First-principles data

Bi2AlGaO6 (Pcc2); SevenNet-0 (machine-learned potential); energy of formation: -1.86 eV/atom
intermetallic Ti2MoAl8Ni (#156); TM (remark: doubtful: it includes the strain energy of another functional's geometry); energy of formation: -0.29 eV/atom
manganese zirconium titanium selenide Mn4ZrTiSe8 (#2); r²SCAN; energy of formation: -1.09 eV/atom
intermetallic YScPd2Ga2 (#164); vdW-DF3-opt1 (remark: doubtful: it includes the strain energy of another functional's geometry); energy of formation: -0.90 eV/atom
InGeTe3 (#148), atomically thin sheet, 1 layer; r2SCAN+D3(BJ); energy of formation: -0.19 eV/atom
intermetallic CoPt (#129); HSE (remark: doubtful: it includes the strain energy of another functional's geometry); energy of formation: -0.15 eV/atom; vs observed: CoPt (P4/mmm): formation enthalpy -25 kJ/mol (thermochemical compilation)
BaCaScTaO6 (#216); HSE; energy of formation: -3.29 eV/atom
Ag2In2GeO6 (C2/m); r²SCAN; energy of formation: -1.33 eV/atom
Ti6C3O2 (C2/m); MACE-MPA-0 (machine-learned potential); energy of formation: -1.58 eV/atom
intermetallic Ti2MoMn3 (#123); GGA-PBEsol; energy of formation: -0.25 eV/atom
CaZn2Sb2 (P-3m1); PET-MAD-S 1.6 (machine-learned potential); energy of formation: -0.58 eV/atom
barium iridium oxide BaIrO2 (#63); vdW-DF-cx; energy of formation: -1.81 eV/atom
intermetallic Hf3Sc3Rh4In6 (#38); GGA-PBEsol; energy of formation: -0.65 eV/atom
magnesium cadmium mercury selenide MgCdHg2Se4 (#121); LDA (remark: doubtful: it includes the strain energy of another functional's geometry); energy of formation: -0.53 eV/atom
CdBe2Se2S (Cc); r²SCAN; energy of formation: -0.89 eV/atom
intermetallic BaIrAl2In2 (#26); r²SCAN; energy of formation: -0.47 eV/atom
Y2IrGe (P21/m); HSE (remark: doubtful: it includes the strain energy of another functional's geometry); energy of formation: -0.96 eV/atom
ε-Fe5Al8; r2SCAN+rVV10; energy of formation: -0.19 eV/atom
Ca8Cu3Ni (Pm); PET-OMat-S (machine-learned potential); energy of formation: -0.12 eV/atom
intermetallic SrCaPd6Ga (#8); BEEF-vdW; energy of formation: -0.63 eV/atom
MgCd3S3Se (P3m1); LDA (remark: doubtful: it includes the strain energy of another functional's geometry); energy of formation: -0.80 eV/atom
KAgRuCl6 (P312); LAK (remark: doubtful: it includes the strain energy of another functional's geometry); energy of formation: -1.17 eV/atom
Co4IrPtPd2Si4 (#121); GGA-PBEsol; energy of formation: -0.46 eV/atom
intermetallic ZrAu2Al (#194); r²SCAN; energy of formation: -0.61 eV/atom